Computed values

InWBa$_2$O$_6$ (space group Fm$\bar{3}$m) by PBEsol → ΔE$_f$ -2.4 eV per atom
Ga$_4$NP$_2$As (space group Pmm2) by HSE06 (remark: doubtful) → calculated band gap 0.3 eV
NaKFrSb (space group P$\bar{3}$m1), with the lattice vectors of FrRbNaSb by r2SCAN → elastic stiffness coefficient c$_{33}$ 6.28 GPa, elastic stiffness coefficient c$_{44}$ 6.83 GPa, Poisson's ratio (Hill) 0.198, longitudinal sound velocity v$_l$ (polycrystalline) 2.085 km/s, polycrystalline shear wave velocity 1.280 km/s, elastic Debye temperature θ$_D$ 117.9 K
Ir$_2$V$_3$Zr$_3$ (space group Pmm2) by PBEsol → ΔE$_f$ -0.3 eV per atom
ordered Ga$_{2.5}$Al$_{0.5}$BN$_4$ (space group P3m1), 12 GPa by HSE06+BSE → n(589 nm) with excitonic effects 2.299
stannite-type SnZnAg$_2$S$_4$, 6 GPa by HSE06 → a 5.330 Å, c lattice constant 12.00 Å, crystallographic density D$_x$ 5.144 g/cm³, mean nearest-neighbour distance 2.357 Å, shortest Sn–neighbor distance in the first coordination shell 2.374 Å, longest Sn–X distance (X = first-shell neighbor) 2.374 Å; vs measured: SnZnAg2S4 (pirquitasite, I-4) at ambient pressure: density 4.822 g/cm³ (X-ray density, natural mineral); SnZnAg2S4 (pirquitasite, stannite type, I-42m) at ambient pressure: a = 5.786, c = 10.829 Å
Sn$_3$Pu (space group Pm$\bar{3}$m) by PBEsol (remark: not the ground state) → compression modulus 70 GPa
Ni$_3$PdPt$_2$ (space group P3m1) by HSE06 → calculated band gap 0.0 eV
Cd$_2$SnSTe$_2$ (space group Imm2), with the lattice vectors of SnGe$_2$STe$_2$ by r2SCAN → mean nearest-neighbour distance 2.903 Å, average nearest-neighbor distance at the 6-coordinate Cd site 3.008 Å
GaAuCu$_2$Se$_4$ (space group I$\bar{4}$2m) by r2SCAN → calculated band gap 0.0 eV
NbO$_2$ (space group Fmm2) by r2SCAN+D3(BJ) → volume 12 A^3/atom; vs measured: NbO2 (I41/a): volume 11.59 Å³/atom (diffraction)
Rb$_2$Sn$_2$SbBi (space group P3m1) by SevenNet-l3i5 (machine-learned potential) → volume 42 A^3/atom